Calculated properties

At the LDA level, Ca2SnTe3 [P-3m1] shows an atomic volume of 30.4 Å^3/atom. At the HSE12s+SOC level, I2Br [C2] shows a calculated VBM–CBM gap of 1.92 eV. At the PBEsol level, Rb4HI3 [Pm-3m] shows a formation energy of -1.22 eV per atom. Measurements on HfSe2 (P-3m1) find a band gap of 1.1 eV. According to rVV10, 1T-HfSe2 [P-3m1] has a calculated VBM–CBM gap of 0.42 eV. According to PBEsol, molybdenum digermanide [P6222] has a formation energy of -0.20 eV per atom. At the HSE12s level, Cs2IrClBr5 [I4mm] shows a maximum local spin moment of 0.709 μ_B. At the SevenNet-l3i5 (machine-learned potential) level, YScCuNi [F-43m] shows a B_0 of 95 GPa. According to PET-OMat-S+D3(BJ) (machine-learned potential), chalcopyrite zinc tin arsenide (-2.4% uniaxial strain along [001], other dimensions held) (remark: without LO-TO splitting) has a maximum zone-center phonon frequency (no LO-TO splitting) of 251 cm-1. At the r2SCAN+D3(BJ) level, titanium triselenide [Cmcm] shows an atomic volume of 21.9 Å^3/atom. At the SOGGA level, Ti3RuCN [Imm2] shows a density of states within about 0.2 eV of the Fermi energy of 0.727 states/eV per atom. According to PBEsol, BiAlPAs [Cc] has a Hill shear modulus of 22.54 GPa, a Hill Young's modulus E_H of 57.97 GPa, a Poisson's ratio (Voigt–Reuss–Hill average) of 0.286, a longitudinal sound speed in the polycrystalline material of 3.574 km/s, a transverse sound velocity v_t of the polycrystalline aggregate of 1.956 km/s and a Θ_D (elastic) of 224.8 K. According to HSE06, MgCdSnS3 [P3m1] (+0.5% biaxial strain in the (11-20) plane) (remark: without LO-TO splitting) has a maximum zone-center phonon frequency (no LO-TO splitting) of 299 cm-1. According to PBEsol, InHBr [Immm] (remark: doubtful) has a unit-cell edge length c of 15.35 angstrom. According to PBEsol, Hf2TlN [P63/mmc] has an atomic volume of 16.6 Å^3/atom. At the HSE06 level, Cu2SiSe3 [Imm2] shows a formation energy of -0.41 eV per atom. As measured, SiSe2 (Ibam) has a volume of 28.28 Å³/atom (diffraction). At the r²SCAN level, silicon diselenide [P3221] shows an atomic volume of 25.7 Å^3/atom.